Calculated properties

Experimentally, unstrained CoAl (Pm-3m) has a Debye temperature of 630 K (calorimetric, adiabatic low-temperature calorimetry). Calculations on beta-cobalt aluminide (with the lattice vectors of CoFe) with DFT-PBE yield an elastic constant C44 of 144.3 GPa, a largest spin moment on one atom of 0.000 μB, a Poisson's ratio (Hill average) of 0.240, a longitudinal speed of sound in a polycrystal of 7.420 km/s, a transverse speed of sound in a polycrystal of 4.342 km/s and an elastic Debye temperature of 634.8 K.